First-principles data

Crystal; Space group; experiment; Method; V/N [Å³ per atom]
DyAgSb2; P4/nmm; volume 23.78 Å³/atom (diffraction); r2SCAN; 24.5
SrTb2Mg2; I4/mmm; -; PBE; 31.7
Ba2SbBr; R-3m; -; r²SCAN+rVV10; 41.6
LaSbF8; Cccm; -; r2SCAN; 17.8